Simulation summary

As measured, AgAsSe2 (R-3m) at ambient pressure has a volume of 22.54 Å³/atom (diffraction). With r2SCAN+D3(BJ), we obtain for AgAsSe2 in R-3m, No. 166 (P = 2 GPa) a mean atomic volume of 20.5 Å³/atom.
When unstrained Cu2ZnSnS4 (I-4) is measured, the volume is 20.02 Å³/atom (293 K, diffraction). With LDA+U, we obtain for stannite copper zinc tin sulphide (biaxial ε_∥ = +2.4%, (100) plane) a mean atomic volume of 18.9 Å³/atom.